With PBE, we obtain for As replacing S in a sheet of SSeTi (14.3% As) a height between the outermost atoms of 3.187 Å, a mean distance from the doped site to its 3 nearest neighbours of 2.519 Å and a change in area per atom of -0.453 %. Calculations on a (11-20) slab of cesium oxide (Cs2O) (R-3m) (10.7 Å film) with LDA yield an ionization energy of 2.04 eV. With PET-OMAD-S (machine-learned potential), we obtain for PtPdSi2 (Pmn21) a volume of 14.7 Å³/atom. In experiments on TeO3 (R-3c), a = 4.9, c = 13.02 Å (powder X-ray diffraction) and the density is 5.08 g/cm³ (288 to 298 K). Calculations on β-tellurium trioxide with PBE yield a lattice constant a of 5.050 Å, a lattice constant c of 13.23 Å, a density of 5.988 g/cm³, a mean distance to the nearest neighbour of 1.952 Å and a shortest distance between two atoms of 1.952 Å. With r2SCAN, we obtain for AlIn5Y2 (I4/mmm) an energy of formation of -0.49 eV/atom. Calculations on a sheet of SbSe3TeV with PBEsol yield a calculated band gap of 0.00 eV. Calculations on a (100) slab of hafnium oxide (HfO2) (P42/nmc) (8.9 Å film) with HSE06@PBE yield an ionization energy of 6.30 eV. Calculations on AgCl5Li4(100) surface (I4/mmm) (3.7 Å film) with PBE yield a surface energy of 0.18 J/m2. With MACE-MPA-0 (machine-learned potential), we obtain for cubic lanthanum dihydride(311) surface (10.1 Å film) a surface energy of 1.13 J/m2. Calculations on Ni4TiSiO8 (F-43m) with PBEsol yield a lattice constant a of 8.147 Å, a density of 5.389 g/cm³, a mean distance to the nearest neighbour of 1.823 Å and a mean distance from Ni to its 6 nearest neighbours of 2.044 Å. Calculations on Bi replacing Sr in N2Sr2Zn (I4/mmm) (1 in 10) with PBE yield a calculated widest gap near the Fermi level of 0.572 eV and a calculated gap between filled and empty levels of 0.102 eV. Calculations on B4CoFeW4 (C2/m) with MACE-MPA-0 (machine-learned potential) yield an energy of formation of -0.46 eV/atom. Calculations on Al2AsP(11-20) surface (P3m1) (7.9 Å film) with PBEsol yield an ionization energy of 5.69 eV. Calculations on CuSnZn(110) surface (Fmmm) (4.5 Å film) with PBE yield a mean distance to the nearest neighbour of 2.539 Å, a distance between the film's outermost nuclei of 4.642 Å and a shortest distance between two atoms of 2.415 Å. With HSE06, we obtain for the neutral N self-interstitial in AlN2Sc (P4/mmm) (32-atom cell) a calculated gap between filled and empty levels of 0.586 eV, a net spin moment of the cell of 1 μB and a largest spin moment on one atom of 0.240 μB. Calculations on a sheet of Ga3In3S2Se4 (Cm) (2 layers) with r2SCAN+D3(BJ) yield a cleavage energy of 0.26 J/m2. In experiments on the (110) surface of InAs (F-43m), the electron affinity is 4.9 eV (single crystal, (110) face, photoelectric threshold minus gap). With HSE06, we obtain for zinc blende indium arsenide(110) surface (4.3 Å film) an electron affinity of 3.30 eV. With PBE+D3(BJ), we obtain for the (11-20) surface of Mg2AsI (R3m) (6.6 Å film) (remark: doubtful: it includes the strain energy of another functional's geometry) a surface energy of 0.47 J/m2. Calculations on a neutral Pt vacancy in Mn2Ni5Pt (P4/mmm) (32-atom cell) with r2SCAN+rVV10 yield a net spin moment of the cell of 42.99 μB and a largest spin moment on one atom of 3.619 μB. Calculations on a sheet of thallium(I) oxide (Tl2O) (R-3m) (1 layer) with PBE+D3(BJ) yield an electron affinity of 3.79 eV. With LDA, we obtain for the (100) surface of HfTi (C2) (10.5 Å film) a work function of 3.32 eV. With MACE-MPA-0 (machine-learned potential), we obtain for the (100) surface of SiGeO4 (Cmmm) (9.2 Å film) a surface energy of 1.20 J/m2. With PBEsol, we obtain for a neutral N vacancy in HfN2Zr (I41/amd) (32-atom cell) a density of states within about 0.4 eV of the Fermi level of 0.317 states/eV per atom. In the lab, SrTiO3 (I4/mcm) shows a volume of 11.84 Å³/atom (diffraction). Calculations on tetragonal strontium titanate (I4/mcm) with PET-OMat-S (machine-learned potential) yield a volume of 12.2 Å³/atom. Calculations on AsGaIn2P2 (Cc) with PET-OMat-S (machine-learned potential) yield an energy of formation of -0.27 eV/atom. With HSE06@PBE, we obtain for orthorhombic zinc silicon nitride(100) surface (Pna21) (5.2 Å film) a calculated band gap of 3.57 eV. With PBE, we obtain for Co replacing Ni (next to 2 Cu and 6 Sn) in AuCuNi2Sn4 (P2/m) (1 in 8) a density of states within about 0.4 eV of the Fermi level of 0.455 states/eV per atom. With PBE, we obtain for the (11-20) surface of Al2CS (P3m1) (6.9 Å film) a mean distance to the nearest neighbour of 2.001 Å, a distance between the film's outermost nuclei of 5.640 Å and a shortest distance between two atoms of 1.844 Å. Calculations on a sheet of BiSbSeTe2 (C2/m) (1 layer) with PET-OMAD-S+D3(BJ) (machine-learned potential) yield a cleavage energy of 0.70 J/m2. As measured, Pt (fcc, Fm-3m) has a vacancy formation energy of 1.51 eV. Calculations on a neutral Pt vacancy in platinum (Pt) (Fm-3m) (27-atom cell, from the pure elements) with MS2 (remark: doubtful: it includes the strain energy of another functional's geometry) yield a defect formation energy of 1.21 eV. Calculations on the (110) surface of beta-LiPb (Pm-3m) (22.7 Å film) with PBEsol (remark: doubtful) yield a density of states within about 0.2 eV of the Fermi level of 0.354 states/eV per atom. With PBEsol, we obtain for TiSnSe4O12 (P-1) a volume of 14.4 Å³/atom.